First-principles data

the study of a defect (r²SCAN, against HSE06's band edges) run on cubic indium oxide, Co in an interstitial position (Co_i) finished: formation energy of the defect with the Fermi level at mid-gap, under growth conditions that favour it = 0.30 eV, interstitial E_f at E_F = E_g/2 (elemental chemical potential) = 0.30 eV
r²SCAN run on Y3MgO [Pm-3m] finished: net spin moment = 0.00 μ_B/atom
r²SCAN run on MnPtSb [F-43m], (110) surface finished: work function φ = 4.60 eV
r²SCAN run on ZnLa2BaO5 [I4/mcm, tetragonal], gap: HSE06, wavelength: 589, thickness: 500 finished: calculated Kane energy E_P of the lowest direct interband transition = 0.06 eV
r²SCAN run on lanthanum chromite [R-3c, rhombohedral] finished: ρ_calc = 6.78 g/cm3, energy relative to competing phases = -126 meV per atom, atomisation energy per atom = 6.37 eV atom⁻¹ [expt.: LaCrO3 (perovskite, Pnma): density 6.74 g/cm³]
r²SCAN+rVV10 run on antimonselite (antimony selenide) finished: V/N = 27.8 Å³/atom [expt.: volume 26.92 Å³/atom (diffraction)]
r²SCAN run on Be8Sn7SiAs12P4 [P1], (1-10) surface (remark: may be polar) finished: surface energy = 0.94 J/m²
HSE run on Nb36PdSr5O96 [Pm, monoclinic] finished: calculated bandgap energy = 2.65 eV
r²SCAN+rVV10 run on GaNi2Y(0001) [P63/mmc, hexagonal], NM calculation finished: surface energy = 1.62 J/m²
r²SCAN run on TiBaSi3O9(11-20) [P-6c2, hexagonal] finished: VBM depth below vacuum = 6.47 eV
r²SCAN run on kotoite (magnesium orthoborate), neutral B monovacancy (V_B) finished: change in net spin moment caused by a single vacancy = 1 μ_B
r²SCAN+rVV10 run on zinc rhodium oxide [Fd-3m, cubic] finished: bulk modulus = 207 GPa
r²SCAN+rVV10 run on Nb2Te2S [P21/m, monoclinic] finished: ρ_calc = 6.18 g/cm3, energy relative to competing phases = 103 meV per atom, atomisation energy per atom = 5.05 eV atom⁻¹, N(E_F) = 0.21 per eV per atom
HSE run on Al3Ba3N5 [P-1, triclinic] finished: calculated direct band gap = 2.95 eV
G0W0 from r²SCAN run on MgCd2ZnTe4 [I-4] finished: calculated G0W0 band gap = 2.35 eV
r²SCAN+rVV10 run on Rh3Se8 [R-3, rhombohedral] finished: G = 57 GPa, E-modulus = 141 GPa
r²SCAN+U run on CdCo15C16O48 [R-3, rhombohedral] finished: V/N = 9.5 Å³/atom
HSEsol run on SnGa2CdP4 [I-42m, tetragonal] finished: calculated bandgap energy = 1.70 eV
HSE run on AgIn2SbTe2 [Cm] finished: calculated bandgap energy = 0.64 eV
r²SCAN run on RuBa4O6(11-20) [R-3c, rhombohedral] finished: molecular CH4 adsorption energy (DFT, r2SCAN) = -0.17 eV
r²SCAN run on Al3Fe4 [R-3m, rhombohedral] finished: E_f = -0.19 eV atom⁻¹
r²SCAN run on Ni3Nb3C [Fd-3m, cubic] finished: ρ_calc = 8.56 g/cm3, energy relative to competing phases = 87 meV per atom, atomisation energy per atom = 6.17 eV atom⁻¹, N(E_F) = 0.90 per eV per atom
RPBE run on Fe5Ni7 [P4/mmm], (113) surface, slab: large finished: DFT-RPBE adsorption energy E_ads of N = -0.19 eV, DFT-RPBE adsorption energy E_ads of O = -0.32 eV, difference in energy of adsorption (N minus O) at the GGA-RPBE level = 0.126 eV
r²SCAN+U run on breathing pyrochlore Cr4InLiS8 finished: ρ_calc = 3.66 g/cm3, energy relative to competing phases = -39 meV per atom
r²SCAN+rVV10 run on fresnoite-type V3Rb2O8 finished: calculated bandgap energy = 1.23 eV
HSE run on Ba3P4 [Fdd2] finished: calculated direct band gap = 1.09 eV, calculated band gap with SOC = 1.10 eV
TASK run on BaGeTeO6 [P-6c2, hexagonal] finished: calculated bandgap energy = 4.66 eV
r²SCAN run on Cu8As(310) [I4/mmm, tetragonal] finished: work function φ = 4.58 eV
HSE run on scheelite-type silver pertechnetate finished: calculated direct band gap = 2.93 eV
r²SCAN run on Fe4Ta4Si7(211) [I4/mmm, tetragonal] finished: work function φ = 4.30 eV
r²SCAN+rVV10 run on W4Gd2O15 [P21/c, monoclinic] (remark: the magnetic order is undecided) finished: net spin moment = 0.00 μ_B/atom
r²SCAN run on Zr8Ge7MoO32 [I-4, tetragonal] finished: bulk modulus = 226 GPa